Crystal & Symmetry & Case & measured & Method & Result \\
\hline
SnSi7C8 & Cm & -4.5% uniaxial strain along [001], other dimensions held & - & PBE & computed min. direct gap 1.436 eV \\
monoclinic Sc$_3$CoBC$_3$ & Cm & ε_[100] = +1.5%, uniaxial & - & revTPSS & near-Fermi-level density of states (DOS, window half-width ≈ 0.2 eV) 0.397 states/eV per atom \\
orthorhombic Pd$_4$AuCuSn$_2$ & Amm2 & - & - & PET-OMat-S (machine-learned potential) & volume 17 Å3/atom \\
L12 MnPt$_3$ & - & - & net moment 1.01 μB/atom (give or take 0.08, on a bulk sample) & optB88-vdW & net magnetic moment μ 1.1 μB per atom \\